Simulation summary

coloradoite (HgTe); DFT-PBEsol (remark: without LO-TO splitting); top zone-centre optical mode: 110 cm^-1 [measured: HgTe (zinc blende, F-43m): highest zone-centre phonon 116 cm⁻¹ (film, 1.5 K, resonant Raman scattering)]
FeB-type TiSi, (001) plane strained biaxially by -0.5%; DFT-PBEsol; mean atomic volume: 14.4 Å³ per atom
SrCa3Ag6Ge2 (R3m); DFT-PBEsol (remark: doubtful: it relaxed to a cell whose proportions differ from the given one's by over 8%); compression modulus: 63 GPa
Fe₅S₄ (I4/m, No. 87); DFT (LDA); magnetic moment per atom: 1.36 μ_B/atom
Mo2Al3 (Fdd2), on the lattice of Nb2Al3; SOGGA; density of electronic states g(E) within roughly 0.2 eV on either side of the Fermi level: 0.768 states/eV per atom
CuAlSeTe (I2₁2₁2₁, No. 24); hybrid DFT (HSE06); calculated bandgap energy: 1.88 eV
As4Se3SBr4 (Cm); rVV10; ΔHf: -0.43 eV/atom
In4GaP4Bi (Imm2); PET-MAD-S 1.6 (machine-learned potential); lowest zone-center optical phonon frequency (negative if imaginary): 27.90 cm^-1
Ti₃LiAl₂ (Cmmm, No. 65), in the Ti₃ZnAl₂ lattice; hybrid DFT (HSE06); density of electronic states g(E) within roughly 0.2 eV on either side of the Fermi level: 0.689 states/eV per atom
CaPdN (P4₂/mmc, No. 131); DFT (r2SCAN); calculated density: 5.345 g/cm3; ⟨dNN⟩: 2.127 Å; lattice constant a: 3.817 Å; c-axis lattice parameter: 6.845 Å; Pd-site bond length averaged over the 2 nearest neighbours: 1.909 Å
Ba₂LaTaO₆ (R-3, No. 148), +2.4% strain along the [1-100] axis, no transverse cell relaxation; hybrid DFT (HSE06); calculated bandgap energy: 5.03 eV
PbSc₂RuO₆ (R3, No. 146), (0001) plane strained biaxially by +2%; r2SCAN+rVV10; magnetic moment per atom: 0.20 μ_B/atom
Pb4CdSTe4 (R-3m); r2SCAN0+SOC; calculated bandgap energy: 0.98 eV
MgYNiCu (F-43m, No. 216); DFT (r2SCAN); mean atomic volume: 17.4 Å³ per atom
Sc₂TiN₃ (Immm, No. 71); DFT-PBEsol; mean atomic volume: 10.4 Å³ per atom
tetragonal FeSi₂, (001) plane strained biaxially by -1.6%; rev-vdW-DF2; density of electronic states g(E) within roughly 0.2 eV on either side of the Fermi level: 0.387 states/eV per atom; mean Fermi speed: 2.654 10⁵ m/s; total energy per atom referenced to zero strain: 7.815 meV atom⁻¹; average of the two in-plane principal stresses (tension taken as positive): -6.433 GPa